HSE06+D3 predicts that S2 Sb2 Se1 (R-3m) has a computed VBM–CBM gap of 1.02 eV. In the lab, S2 Sb2 Se1 (alloy, Pnma) shows a band gap of 1.42 eV (film, optical transmission).

SevenNet-0 (machine-learned potential) predicts that the La-Ni-Pt-In compound LaNi3PtIn6 (Amm2) has a ΔE_f of -0.35 eV per atom.

r2SCAN+rVV10 gives C1 S2 (R-3c) a ΔE_f of 0.21 eV per atom.

PBEsol gives the yttrium iridium telluride Y4IrTe3 (Cmmm) (chemically ordered, Imma) a cell volume per atom of 27.4 Å³ per atom.

LDA gives the calcium platinum copper boride CaPt3CuB (P6/mmm) a density of states within about 0.4 eV of the Fermi energy of 0.267 states/eV per atom.

PBEsol gives ordered LaP0.8Sb0.2 (C2/m) ((001) biaxial strain, ε = -0.5%) a cell volume per atom of 27.8 Å³ per atom.

SevenNet-l3i5 (machine-learned potential) predicts that the Ag-Cu compound Ag2Cu5 (R-3m) has a G_VRH of 33.52 GPa, a Hill-averaged Young's modulus of 92.28 GPa, a ΔE relative to I4/mmm of 45.62 meV atom⁻¹, a ν (Hill average) of 0.377, a longitudinal acoustic velocity (polycrystalline average) of 4.287 km/s and a polycrystalline shear wave velocity of 1.908 km/s.

HSE06+D3 predicts that ordered GaTe0.5S0.5 (R3m) (uniaxially strained by -1% along [1-100]) (remark: doubtful) has a harmonic average of the effective mass of holes over crystal directions of 0.272 m₀.